Simulation summary

DFT-PBEsol run on cubic scandium monotelluride (Fm-3m) (remark: without LO-TO splitting) finished: highest Γ-point phonon frequency = 210 cm⁻¹
DFT-PBE run on rhombohedral GaBPSb (R3m) (remark: without LO-TO splitting) finished: highest Γ-point phonon frequency = 821 cm⁻¹
DFT-PBEsol run on monoclinic ordered Sc0.75Ga0.25N (C2/m) (remark: without LO-TO splitting) finished: highest Γ-point phonon frequency = 642 cm⁻¹
DFT-PBEsol run on cubic NiPt (Pm-3m), lattice parameters set to NiHg values (remark: without LO-TO splitting) finished: highest Γ-point phonon frequency = 135 cm⁻¹
DFT-PBEsol run on In3GaN4 (Pm) (remark: without LO-TO splitting) finished: highest Γ-point phonon frequency = 610 cm⁻¹
DFT-PBEsol run on L12 PdAu3 (Pm-3m), uniaxial [001] strain of -3% (remark: without LO-TO splitting) finished: highest Γ-point phonon frequency = 179 cm⁻¹
PET-OMat-S (machine-learned potential) run on hexagonal Ca3SeTe2 (P-6m2) (remark: without LO-TO splitting) finished: highest Γ-point phonon frequency = 244 cm⁻¹
PBE+D3(BJ) run on 1T-hafnium diselenide (P-3m1), [11-20]–[0001] shear strain: +2.4% (remark: without LO-TO splitting) finished: highest Γ-point phonon frequency = 220 cm⁻¹
DFT-PBEsol run on anatase TiO2 (I41/amd), -1% uniaxial strain along [110] (remark: without LO-TO splitting) finished: highest Γ-point phonon frequency = 632 cm⁻¹ [experimental value: unstrained TiO2 (anatase, I41/amd): highest zone-centre phonon 639 cm⁻¹ (powder, Raman)]
DFT-PBE run on MgPb2TeO6 (Fm-3m), +1% biaxial strain in the (001) plane, other dimensions held (remark: without LO-TO splitting) finished: highest Γ-point phonon frequency = 712 cm⁻¹ [experimental value: unstrained MgPb2TeO6 (Fm-3m): highest zone-centre phonon 761 cm⁻¹ (powder, Raman)]
DFT-PBE run on cubic ScPb2TaSe6 (Fm-3m) (remark: without LO-TO splitting) finished: highest Γ-point phonon frequency = 273 cm⁻¹
DFT-PBEsol run on alpha-Cs3Sb2Cl9 (P321) (remark: without LO-TO splitting) finished: highest Γ-point phonon frequency = 296 cm⁻¹ [experimental value: Cs3Sb2Cl9 (orthorhombic beta phase, Pnma): highest zone-centre phonon 315 cm⁻¹ (single crystal, 300 K, Raman spectroscopy)]
PET-OMat-S+D3(BJ) (machine-learned potential) run on InGaAlSb3 (Cm) (remark: without LO-TO splitting) finished: highest Γ-point phonon frequency = 321 cm⁻¹
DFT-PBEsol run on AlGaN2 (P4/mmm) (remark: without LO-TO splitting) finished: highest Γ-point phonon frequency = 642 cm⁻¹
r2SCAN+rVV10 run on InGaSb2 (P3m1) (remark: without LO-TO splitting) finished: highest Γ-point phonon frequency = 211 cm⁻¹
PET-OMat-S (machine-learned potential) run on orthorhombic CoPtNi6 (Pmm2) (remark: without LO-TO splitting) finished: highest Γ-point phonon frequency = 271 cm⁻¹
MACE-MPA-0+D3(BJ) (machine-learned potential) run on HfPtS4 (P2/m), +1% uniaxial strain along [100] (remark: without LO-TO splitting) finished: highest Γ-point phonon frequency = 339 cm⁻¹
DFT (LDA) run on NaH (Fm-3m) (remark: without LO-TO splitting) finished: highest Γ-point phonon frequency = 559 cm⁻¹ [experimental value: highest zone-centre phonon 500.3 cm⁻¹ (powder, zone-centre TO phonon)]
DFT-PBE run on tetragonal Ba3ZnP2O (P4/mmm) (remark: without LO-TO splitting) finished: highest Γ-point phonon frequency = 414 cm⁻¹
PET-OMat-S (machine-learned potential) run on Lu2Pd2Sn (P4/mbm) (remark: without LO-TO splitting) finished: highest Γ-point phonon frequency = 170 cm⁻¹
PET-OMat-S (machine-learned potential) run on orthorhombic MoCo2Ni (Pmm2) (remark: without LO-TO splitting) finished: highest Γ-point phonon frequency = 253 cm⁻¹
SevenNet-l3i5+D3(BJ) (machine-learned potential) run on tetragonal PbSnO2 (P4mm), uniaxial [001] strain of +2% (remark: without LO-TO splitting) finished: highest Γ-point phonon frequency = 426 cm⁻¹
DFT (LDA) run on 4H-gold (remark: without LO-TO splitting) finished: highest Γ-point phonon frequency = 155 cm⁻¹
PET-OMat-S (machine-learned potential) run on monoclinic Y3InAlN5 (Cm) (remark: without LO-TO splitting) finished: highest Γ-point phonon frequency = 579 cm⁻¹